Compound, Symmetry, Case, measured, Theory, Remark, V/N [Å3/atom]
HfCuSn, #186, -, -, r2SCAN+SOC, -, 18.3
Sc2ZrGa, #123, -, -, HSEsol, -, 20.8
Mg2RhIn3, #166, -, -, r²SCAN, -, 21.0
HfScTa2Ga2, #74, -, -, HSE, -, 19.1
Sc3Ru2Au, #123, -, -, HSE, -, 17.2
AgCuSi, #216, -, -, SevenNet-l3i5 (machine-learned potential), -, 16.7
MoRu, Pm-3m, -, -, r²SCAN, -, 15.0
YScAl6, #187, -, -, GGA-PBEsol, -, 18.1
Au2O3, #43, -, volume 12.95 Å³/atom (diffraction), PBEsol0, -, 12.8
Na6OS2, #164, -, -, GGA-PBEsol, -, 18.4
BaLi2HfSe3S, #8, -, -, GGA-PBEsol, -, 25.4
TaNb3AsP3, Pmm2, -, -, OFR2, -, 16.1
Ti4Ni4In2BiSb, #82, -, -, PBEsol+U, -, 16.7
GaGeTe, #12, -, -, vdW-DF, -, 31.9
AsSeCl, #156, under biaxial strain of +3% in the (0001) plane, -, rVV10, -, 25.5
Cu2ZnSnS4, I-4, +1.2% biaxial strain in the (001) plane, "unstrained Cu2ZnSnS4 (I-4): volume 20.02 Å³/atom (293 K, diffraction)", r²SCAN, -, 20.0
Cs3RbS2, #115, at 0.5 GPa, -, PET-OMat-S (machine-learned potential), -, 43.5
Cu2HfP2, #164, at 4 GPa, -, optB88-vdW, -, 15.1
W3Cr, #65, -, -, GGA-PBEsol, -, 14.7
SnGe5S2Te4, #8, -2% [100] uniaxial strain, -, PET-MAD-S 1.6 (machine-learned potential), "doubtful: the cells may differ in a second way, such as a distortion that only some of them made, so their differences needn't come from the stated change", 27.7
InGa2Al2N5, #44, -, -, GGA-PBEsol, -, 11.7
Al5P4Sb, I-4, -, -, r²SCAN, -, 22.0
Mg2RuH6, Fm-3m, -, -, BLYP, -, 8.4
TaGa, #63, -, -, r²SCAN, -, 16.2
CsRbLiRhBr6, #156, -, -, r²SCAN, -, 31.2
V2Au, #12, -2.4% [001] uniaxial strain, -, HSE, -, 14.4
CoNiAgCu, #25, -, -, r2SCAN+rVV10, -, 12.5
TlPS2TeSe, #1, -, -, LDA, -, 26.4
ZrCuSn, #186, under biaxial strain of +1% in the (0001) plane, -, HSE, -, 19.0
LaAuSn, #186, -, -, PET-OMat-S (machine-learned potential), -, 26.5
GaAl3Sb3As, Pm, -, -, r²SCAN, -, 27.7
CuPt-ordered GaAlAs2, -, -, -, r²SCAN, -, 22.8